DFT results

Compound, Symmetry, Theory, Atomic volume [Å3/atom], experiment
defect chalcopyrite mercury gallium sulfide, -, LAK, 23.8, volume 22.21 Å³/atom (diffraction)
Cr3Si-type triniobium aluminide, -, LAK, 18.1, -
lithium perchlorate, Pnma, vdW-DF3-opt2, 11.7, volume 12.05 Å³/atom (diffraction)
B20 RuGe, -, "PET-OMat (a learned potential that was trained on PBE), at its own relaxed structure and not DFT's", 14.6, -